Calculated properties

formula & space group & case & theory & V/N [Å3/atom] & observed \\
\hline
pyrochlore In$_{2}$Mn$_{2}$O$_{7}$ & - & - & r2SCAN+U & 10.5 & - \\
Ba$_{5}$F$_{10}$Mn$_{2}$Te$_{2}$ & R$\bar{3}$m & - & r2SCAN meta-GGA & 22.7 & - \\
B$_{2}$MgO$_{6}$Sn$_{2}$ & R$\bar{3}$ & - & r2SCAN+rVV10 & 13.5 & - \\
Ac$_{2}$Cu$_{2}$O$_{5}$ & Pmmm & - & r2SCAN meta-GGA & 13.6 & - \\
Mo$_{2}$NbRbS$_{3}$ & P2$_{1}$/m & - & DFT (PBE) & 24.0 & - \\
AlDyPt & P$\bar{6}$2m & - & DFT (PBE) & 19.9 & - \\
La2Os2O11 & I4/mmm & - & r2SCAN meta-GGA & 15.8 & - \\
GdIr$_{5}$ & P6/mmm & - & r2SCAN meta-GGA & 17.3 & - \\
AlFe$_{2}$Hf & Fm$\bar{3}$m & spin-paired calculation & r2SCAN meta-GGA & 13.3 & - \\
TlPdBr3 & Cmcm & - & r2SCAN+rVV10 & 26.7 & - \\
AlOCl & Pmmn & - & DFT (PBE) & 17.2 & volume 16.71 Å³/atom (diffraction) \\
Ce$_{3}$Sb$_{5}$Ti & P6$_{3}$/mcm & - & r2SCAN meta-GGA & 27.1 & volume 26.65 Å³/atom (295 K, diffraction) \\